DFT results

Hf2IrPd, thin film exposing the (001) face, about 9 Å thick (on the ordered crystal's own axes), with Rh for the outermost Ir / DFT-LDA / theoretical E_gap: 0.00 eV
CuSe2 (space group P63/mmc), (11-20) surface, 9.5 Å film / DFT-LDA / theoretical E_gap: 0.00 eV [experiment: bulk CuSe2 (Pa-3): band gap = 0 eV (a metal, no gap)]
Pb4SnTe5 (space group I4/mmm) / HSEsol / theoretical E_gap: 0.83 eV [experiment: Pb0.8Sn0.2Te (alloy, Fm-3m): band gap = 0.21 eV (300 K, p-type, electrolyte contact, near-surface region, capacitance-voltage extrapolation)]
CoPt2Cu4 (space group Immm), (010) surface, 5.4 Å film / GGA-PBEsol / theoretical E_gap: 0.00 eV
Fe2Co(11-20) (space group P-6m2), 3.6 Å film / HSE / theoretical E_gap: 0.00 eV
HfSe2 (space group R-3m) / PBE0-1/3 / theoretical E_gap: 2.20 eV [experiment: HfSe2 (P-3m1): band gap = 1.1 eV]
Ga2AlAs3 (space group P31m) / HSE / theoretical E_gap: 1.47 eV
ThS2 (space group Fm-3m) / HSE / theoretical E_gap: 3.33 eV
Mg2Ga(10-10) (space group R32), 9.2 Å film / AM05 / theoretical E_gap: 0.00 eV
RuIrO4 (space group I41md), (110) surface, 4.5 Å film / DFT-LDA / theoretical E_gap: 0.00 eV
Ru3Ir (space group Pmmn) / HSE12 / theoretical E_gap: 0.00 eV
Hf2NiCu3Al2(11-20) (space group P3m1), 8.3 Å film / GGA-PBEsol / theoretical E_gap: 0.00 eV
IrSbTe (space group P213) / TASK / theoretical E_gap: 1.15 eV
CuHgInTe3(010) (space group Cm), 6.7 Å film / HISS / theoretical E_gap: 1.67 eV
Ca8Mg2Rh(001) (space group C2/m), 20.1 Å film / HSE / theoretical E_gap: 0.00 eV
Sn2PtSe2S4 (space group Cm) / GW (G0W0@r2SCAN) / theoretical E_gap: 1.83 eV